Simulation summary

Task: estimate the HSE result for HfGeN₂O (space group Cm, monoclinic).
Answer: calculated widest gap near the Fermi level 3.563 eV and calculated gap between filled and empty levels 3.563 eV

Q: What does DSH give for the point defect As_P× (site 3 of 4) in In₅AlP₄As₂ (space group Pm, monoclinic) (periodic cell with 24 atoms)?
A: The calculated widest gap near the Fermi level is 1.428 eV and the calculated gap between filled and empty levels is 1.428 eV.

Q: What does r²SCAN give for a neutral F vacancy (next to 1 Al and 1 Mg) in Na2MgAlF7 (space group Imma) (44-atom cell)?
A: The calculated widest gap near the Fermi level is 5.314 eV and the calculated gap between filled and empty levels is 1.514 eV.

Q: What does r2SCAN+D3(BJ) give for the point defect V_O× (site 5 of 6) in LiZnBO₃ (space group P1̄, triclinic) (periodic cell with 48 atoms)?
A: The calculated widest gap near the Fermi level is 3.552 eV and the calculated gap between filled and empty levels is 3.552 eV.

Q: What does r²SCAN give for the point defect Se_Sb (site 1 of 3) in GaAl₅As₃Sb₃ (space group Pmm2, orthorhombic) (1 out of 6)?
A: The calculated widest gap near the Fermi level is 1.047 eV and the calculated gap between filled and empty levels is 0.000 eV.

Task: estimate the DD-RSH-CAM result for the point defect Se_S (next to 2 Cd and 2 Zn) in ordered Cd₀.₅Zn₀.₅S (space group I4̄m2, tetragonal) (1 out of 16).
Answer: calculated widest gap near the Fermi level 2.974 eV and calculated gap between filled and empty levels 2.974 eV

Task: estimate the DD-PBE0 result for the point defect Cs_Tl (4-fold site) in Tl₄ZrS₄ (space group C2/m, monoclinic) (1 out of 12).
Answer: calculated widest gap near the Fermi level 1.823 eV and calculated gap between filled and empty levels 1.823 eV

Q: What does DFT-LDA give for Ba₂SiTe₄ (space group P2₁/m, monoclinic)?
A: The calculated widest gap near the Fermi level is 0.868 eV and the calculated gap between filled and empty levels is 0.868 eV.

Task: estimate the r2SCAN+rVV10 result for the point defect Cd_In in Ba₃In₂P₄ (space group C2/c, monoclinic) (1 out of 8).
Answer: calculated widest gap near the Fermi level 1.445 eV and calculated gap between filled and empty levels 0.000 eV

Q: What does RS-DDH give for ZnCN₂ (zinc carbodiimide) (space group C2, monoclinic)?
A: The calculated widest gap near the Fermi level is 5.948 eV and the calculated gap between filled and empty levels is 5.948 eV.
In the lab, ZnCN2 (I-42d) shows a band gap of 4.32 eV (indirect gap).

Q: What does HSE give for the point defect Ce_Gd (site 2 of 3) in monoclinic gadolinium(III) oxide (1 out of 12)?
A: The calculated widest gap near the Fermi level is 2.949 eV, the calculated gap between filled and empty levels is 2.131 eV, the net spin moment of the cell is 78 μB and the largest spin moment on one atom is 6.849 μB.
Measurements on Gd2O3 (C2/m) find an optical gap of 5.1 eV (roughly, at an unstated temperature, by electron energy-loss spectroscopy, on a thinned polycrystal).

Q: What does optB88-vdW give for the point defect I_Te (next to 3 K, 1 Sc and 2 Y) in K₂YScTe₄ (space group P2/m, monoclinic) (1 out of 16)?
A: The calculated widest gap near the Fermi level is 1.150 eV and the calculated gap between filled and empty levels is 0.000 eV.

Task: estimate the MS-PBEl result for the point defect In_Ge in Sc₂GeSe₄ (space group I4₁/amd, tetragonal) (1 out of 4).
Answer: calculated widest gap near the Fermi level 0.283 eV and calculated gap between filled and empty levels 0.000 eV

Q: What does N12-SX give for Au₃TaSe₄ (space group P4̄3m, cubic)?
A: The calculated widest gap near the Fermi level is 1.127 eV and the calculated gap between filled and empty levels is 1.127 eV.

Q: What does r2SCAN+D3(BJ) give for the point defect V_Ta× in TaNO (space group I4₁md, tetragonal) (periodic cell with 30 atoms)?
A: The calculated widest gap near the Fermi level is 1.008 eV and the calculated gap between filled and empty levels is 1.008 eV.
Experimentally, undoped TaNO (P21/c) has a band gap of 2.4 eV (powder, metal-loaded photocatalyst).

Task: estimate the revM11 result for PbGe4O9 (space group C2).
Answer: calculated widest gap near the Fermi level 10.12 eV and calculated gap between filled and empty levels 10.12 eV

Q: What does GGA-PBEsol give for the point defect Liᵢ× in Pm₂O₃ (promethium sesquioxide) (space group P3̄m1, trigonal) (periodic cell with 30 atoms) (remark: 4f levels left out)?
A: The calculated widest gap near the Fermi level is 3.103 eV and the calculated gap between filled and empty levels is 0.000 eV.

Task: estimate the GW (G0W0 from r2SCAN) result for MnBiAsO₅ (space group P1̄, triclinic).
Answer: calculated widest gap near the Fermi level 3.809 eV and calculated gap between filled and empty levels 3.809 eV

Task: estimate the DFT-LDA result for a neutral P vacancy (site 1 of 2) in RbNaMg2P2 (space group P4mm) (24-atom cell) (remark: doubtful).
Answer: calculated widest gap near the Fermi level 0.555 eV

Task: estimate the evGW@r2SCAN result for the point defect V_Cl× (site 1 of 3) in TaCl₄ (tantalum(IV) chloride) (space group C2/m, monoclinic) (periodic cell with 40 atoms) (remark: doubtful).
Answer: calculated widest gap near the Fermi level 2.318 eV

Task: estimate the HSE result for Si-site vanadium in sillimanite (Al₂SiO₅) (space group Pnma, orthorhombic) (1 out of 4) (remark: doubtful).
Answer: calculated widest gap near the Fermi level 3.047 eV
When undoped Al2SiO5 (Pnma) is measured, the band gap is 9.1 eV (single crystal, XPS valence edge plus core-level electron energy loss onset).

Task: estimate the HSE06+D3(BJ) result for Ta substituting for Ga (site 2 of 2) in γ-GaSe (space group R3m) (1 in 14).
Answer: calculated widest gap near the Fermi level 1.261 eV, calculated gap between filled and empty levels 1.261 eV, net spin moment of the cell 2 μB and largest spin moment on one atom 1.241 μB
In the lab, undoped GaSe (R3m) shows a band gap of 2.1 eV (Photoluminescence).

Task: estimate the GGA-PBEsol result for Cd₅ZnS₃Se₃ (space group R3, rhombohedral).
Answer: calculated widest gap near the Fermi level 0.657 eV and calculated gap between filled and empty levels 0.657 eV

Q: What does evGW@r2SCAN give for Rb substituting for K in KIO3 (space group R3c) (1 in 6)?
A: The calculated widest gap near the Fermi level is 5.530 eV and the calculated gap between filled and empty levels is 5.530 eV.
Measurements on undoped KIO3 (P1) find an optical gap of 4.02 eV (single crystal, 298 K, optical absorption edge).